Calculated properties

With PET-MAD-S 1.6 (machine-learned potential), we obtain for Sc2AlN3 [I4/mmm] (under uniaxial strain of +1.5% in the [001] direction) an energy relative to the unstrained cell of 2.378 meV/atom and a uniaxial stress, positive in tension of 4.727 GPa.
Calculations on Ru5Ir [P-62m] with r²SCAN+SOC (remark: doubtful) yield a density of states within about 0.2 eV of the Fermi level of 0.759 states/eV per atom.
With DFT-LDA, we obtain for Ga2S2Te [I41md] a formation energy of -0.61 eV per atom.
With DFT (PBEsol), we obtain for AgAu5Zn4 [C2/m] a density of 14.36 g/cm³, a mean distance to the nearest neighbour of 2.684 Å, a lattice constant a of 4.620 Å, a lattice constant b of 14.89 Å, a lattice constant c of 4.604 Å and a β of the conventional cell of 98.77 °.
With SevenNet-l3i5 (machine-learned potential), we obtain for CaSnS2 [P4/mmm] (in the CaSnSe2 lattice) a lowest optical phonon at the zone centre (negative if imaginary) of -115.2 cm⁻¹.
With hybrid DFT (HSE06), we obtain for SrPtSn [P4/nmm] a calculated band gap of 0.00 eV.
With EV93, we obtain for MgSnBr6 [R-3] ((0001)-plane biaxial strain: -1.5%) a calculated smallest direct gap of 1.622 eV.
With PBEsol on HSE06 bands + SOC, we obtain for 3R-molybdenum diselenide a hole mobility at 300 K (in the basal plane) of 225.7 cm²/(V s), a hole mobility at 300 K (along c) of 118.1 cm²/(V s), a hole mobility at 300 K (along the stress) of 225.7 cm²/(V s) and a hole mobility at 300 K (across the stress, on average) of 171.9 cm²/(V s).
Calculations on Ni (nickel) [Pm-3n] with HSE12 yield a density of states within about 0.2 eV of the Fermi level of 0.102 states/eV per atom, a spin polarisation near the Fermi level of 99.99 % and a largest spin moment on one atom of 1.133 μB. In experiments on Ni (fcc, Fm-3m), the ordered moment is 0.6 μB (for Ni, 0 K, neutron diffraction).
With DFT (PBEsol), we obtain for Mg2Sc2Ag3 [R-3m] a bulk modulus of 66 GPa.
Calculations on WPt3 [P4/mmm] with DFT-LDA yield a formation energy of -0.27 eV per atom.
With DFT (PBEsol), we obtain for MoSnSSe3 [P3m1] a density of states within about 0.2 eV of the Fermi level of 0.380 states/eV per atom.
With DFT (r2SCAN), we obtain for Ca2CuZn6 [P-3m1] a formation energy of -0.20 eV per atom.
With DFT (r2SCAN), we obtain for Cs2MgSnCl6 [Fm-3m] a volume of 30.0 Å³ per atom.
Calculations on ScTi5W2Zn4 [I4/mmm] with DFT (PBEsol) yield a density of states within about 0.4 eV of the Fermi level of 0.916 states/eV per atom, a spin polarisation near the Fermi level of -0.98 %, a shear modulus (Hill average) of 57.67 GPa, a Young's modulus (Hill average) of 150.7 GPa, a highest zone-centre vibration of the computed cell of 277.0 cm⁻¹ and a largest spin moment on one atom of 0.312 μB.
With r²SCAN+SOC, we obtain for antiperovskite Co3ZnC a density of states within about 0.2 eV of the Fermi level of 0.936 states/eV per atom, a largest spin moment on one atom of 1.320 μB and a largest orbital moment on one atom, in size of 0.093 μB.
Calculations on Al3NPAs [Imm2] (under 2.5 GPa pressure) with DFT (r2SCAN) yield a lowest optical phonon at the zone centre (negative if imaginary) of 109.5 cm⁻¹, a mean lattice thermal conductivity at 300 K of 27.79 W/(m K) and a mean lattice thermal conductivity at 300 K with a single isotope of each element of 27.79 W/(m K).
With DFT (r2SCAN), we obtain for Ba2AuAs [R-3m] a lowest optical phonon at the zone centre (negative if imaginary) of 53.15 cm⁻¹, a mean lattice thermal conductivity at 300 K of 1.204 W/(m K), a lattice thermal conductivity across the c axis at 300 K of 1.304 W/(m K), a lattice thermal conductivity along the c axis at 300 K of 1.005 W/(m K) and a mean lattice thermal conductivity at 300 K with a single isotope of each element of 1.205 W/(m K).
Calculations on ZrNiCuAl [F-43m] with PET-OMAD-S (machine-learned potential) (remark: without LO-TO splitting) yield a highest zone-center phonon frequency of 272 cm⁻¹.
Calculations on MgZn2Cl6 [C2/m] with rVV10 yield a mean electron effective mass of 0.40 electron masses.
Calculations on BaCaCdS3 [Cmcm] with hybrid DFT (HSE06) yield a calculated smallest direct gap of 3.386 eV.
Calculations on W2GeP [Cmm2] with DFT (PBEsol) yield a volume of 14.3 Å³ per atom.
Calculations on CaAl2Ge2 [P-3m1] (in the YAl2Ge2 lattice) with WC yield a density of states within about 0.2 eV of the Fermi level of 0.180 states/eV per atom.
With MACE-MPA-0 (machine-learned potential), we obtain for Zr3TiN4O2 [Amm2] a transverse speed of sound in a polycrystal of 2.378 km/s and an elastic Debye temperature of 311.1 K.
Calculations on BeO [P42/mnm] (+1% uniaxial strain along [110]) with MS0 yield an energy relative to the unstrained cell of 0.717 meV/atom and a uniaxial stress, positive in tension of 3.630 GPa.
With DFT (PBEsol), we obtain for Ga2Al3As4Sb [R3m] a bulk modulus of 66 GPa.
With hybrid DFT (HSE06), we obtain for TiZr3N4 [Pmmm] (remark: doubtful: it includes the strain energy of another functional's geometry) a formation energy of -1.80 eV per atom.
Calculations on r-boron nitride (under uniaxial strain of -1% in the [11-20] direction) with rev-vdW-DF2 (remark: without LO-TO splitting) yield a highest zone-center phonon frequency of 1370 cm⁻¹. As measured, unstrained BN (rhombohedral, ABC stacking, R3m) has a highest zone-centre phonon of 1366 cm⁻¹ (powder, Raman spectroscopy).
With DFT (r2SCAN), we obtain for YGaCu2Te4 [P2/m] a density of 6.049 g/cm³, a mean distance to the nearest neighbour of 2.651 Å, a lattice constant a of 6.984 Å, a lattice constant b of 4.236 Å, a lattice constant c of 7.414 Å and a β of the conventional cell of 94.80 °.
With DFT (r2SCAN), we obtain for YAu2Ge2 [I4/mmm] (in the YPd2Ge2 lattice) (remark: without LO-TO splitting) a highest zone-center phonon frequency of 341 cm⁻¹.
With DFT (PBEsol), we obtain for K3Mg2F7 [I4/mmm] a lowest optical phonon at the zone centre (negative if imaginary) of 78.30 cm⁻¹, a mean electronic relative permittivity of 2.075, a long-wavelength refractive index (mean over directions) of 1.441 and a birefringence (extraordinary less ordinary index) of -0.002.
With DFT (r2SCAN), we obtain for LiGaSn [Fmmm] a density of 4.967 g/cm³, a mean distance to the nearest neighbour of 2.665 Å, a lattice constant a of 5.061 Å, a lattice constant b of 9.680 Å, a lattice constant c of 10.67 Å and a mean distance from the Li site to its 10 nearest neighbours of 2.829 Å.